Formula, Space group, System, Method, Remark, Result, lab value
HfTa, Fd-3m, -, PET-OMAD-S (machine-learned potential), -, lowest optical phonon at the zone centre (negative if imaginary) 71.74 cm⁻¹, -
Ti2Cs2O5, "C2/m, monoclinic", -, DFT-PBEsol, -, volume 18 Å³ per atom, -
N, "P63/mmc, hexagonal", +3% uniaxial strain along [11-20], DFT (LDA), -, calculated band gap 6.3 eV, "N2 (Pa-3): optical gap 8.5 eV (film, 6 K, VUV absorption)"
ZrBi2SrO6, "R3, rhombohedral", at 8 GPa, DFT-PBEsol, without LO-TO splitting, highest zone-center phonon frequency 640 cm⁻¹, -
cadmoselite (CdSe), -, "+2% biaxial strain in the (10-10) plane, other dimensions held", HSEsol, -, calculated band gap 1.3 eV, unstrained CdSe (P63mc): band gap 1.8 eV (295 K)
LaYSi2, "Amm2, orthorhombic", -, BLYP, -, density of states within about 0.2 eV of the Fermi level 0.788 states/eV per atom; mean Fermi velocity 2.845 10⁵ m/s, -
Nb7Ta, "P4/mmm, tetragonal", -, DFT-HSE06, -, calculated band gap 0.0 eV, -
Cu3SbS4, "P-43m, cubic", +1.2% uniaxial strain along [111], DFT-r2SCAN, -, lattice constant a 5.382 Å; density 4.693 g/cm³; mean distance to the nearest neighbour 2.310 Å; shortest distance from Cu to its first shell of neighbours 2.286 Å; longest distance from Cu to its first shell of neighbours 2.293 Å; mean transverse strain -0.347 %, "unstrained Cu3SbS4 (famatinite, I-42m): density 4.687 g/cm³ (299 K, X-ray density)"
AgGeNO, "Pmc21, orthorhombic", -, DFT-r2SCAN, -, volume 15 Å³ per atom, -
MoN, P63/mmc, +1.5% uniaxial strain along [0001], DFT-HSE06, -, "density of states within about 0.2 eV of the Fermi level 0.277 states/eV per atom; energy relative to the unstrained cell 4.808 meV/atom; uniaxial stress, positive in tension 10.43 GPa", -
TiCrNiAl, F-43m, +2.4% uniaxial strain along [001], AM05, -, net magnetic moment 0.3 μB per atom, -
Co2CaO6, "P-31m, trigonal", +2.25% uniaxial strain along [11-20], PBEsol+SOC, -, "density of states within about 0.2 eV of the Fermi level 0.536 states/eV per atom; largest spin moment on one atom 1.094 μB; largest orbital moment on one atom, in size 0.035 μB", -
Pt2Si2SO5, Cm, -, DFT-PBEsol, -, mean electron effective mass 1.05 electron masses, -
Ag2CaSe2, "P-3m1, trigonal", -, DFT-PBEsol, -, hole mass (harmonic mean over directions) 0.196 m_e; shear modulus (Hill average) 24.30 GPa; Young's modulus (Hill average) 64.36 GPa; elastic constant C11 96.77 GPa; elastic constant C12 48.41 GPa, -
Ba2SrTiSn2O9, P-3m1, -, r2SCAN-L, -, mean electron effective mass 0.55 electron masses, -
orthorhombic PtGe, -, -3% biaxial strain in the (001) plane, HSE12s, -, "density of states within about 0.2 eV of the Fermi level 0.198 states/eV per atom; energy relative to the unstrained cell 25.18 meV/atom; mean in-plane stress, positive in tension -8.609 GPa", -